Calculated properties

When BaSi2 (P4_332) (P = 3 GPa) is calculated with DFT-r2SCAN, the average volume per atom is 24.3 A^3/atom. In the lab, BaSi2 (P-3m1) at ambient pressure shows a volume of 25.20 Å³/atom (diffraction).

We ran DFT-r2SCAN on VCsN2 (Fd-3m) (+0.5% uniaxial deformation along [110]) and found that its average volume per atom is 18.1 A^3/atom.

When Nb2O5 (Pbam) is calculated with PET-MAD-S 1.6 (machine-learned potential), the average volume per atom is 17.9 A^3/atom. Measurements on Nb2O5 (C2/c) find a volume of 11.91 Å³/atom (diffraction).

When TiMoReS6 (P3m1) is calculated with rVV10, the average volume per atom is 18.6 A^3/atom.

We ran DFT-PBEsol on V2Mo2C3 (R3m) and found that its average volume per atom is 10.3 A^3/atom.

We ran rVV10 on MoTe2 (C2/m) and found that its average volume per atom is 26.9 A^3/atom. As measured, MoTe2 (P63/mmc) has a volume of 24.96 Å³/atom (diffraction).

We ran DFT-PBEsol on Sn2NiPd3Sb6 (R-3) (+1% biaxial strain parallel to (10-10)) and found that its average volume per atom is 22.1 A^3/atom.

When ZrW3O8 (Cm) is calculated with DFT-PBEsol, the average volume per atom is 12.7 A^3/atom.